Computed values

* rhombohedral Pb₃Bi₂Se₂S₄ (R3̄m): r²SCAN+rVV10 volume per atom 27.0 Å³/atom
* Ni0.875Mg0.125TiO3 (R-3), random alloy: r²SCAN+U volume per atom 10.1 Å³/atom
* CoRh2O4 (Fd-3m): r²SCAN+U volume per atom 11.1 Å³/atom
* tetragonal ZrSnTe (P4/nmm): r2SCAN volume per atom 24.6 Å³/atom
* Mg₀.₈₈₆Zn₀.₁₁₄Te (P6₃mc), randomly mixed alloy: r²SCAN+rVV10 volume per atom 32.8 Å³/atom
* Gd₀.₂₅Y₀.₇₅VO₃ (Pnma), randomly mixed alloy: r²SCAN+U volume per atom 11.3 Å³/atom
* TaIrSe4 (Pmn21): r²SCAN+rVV10 volume per atom 21.9 Å³/atom
* cubic In₂Ge₂O₇: r2SCAN volume per atom 10.5 Å³/atom [measured: In2Ge2O7 (C2/m): volume = 12.73 Å³/atom (300 K, diffraction)]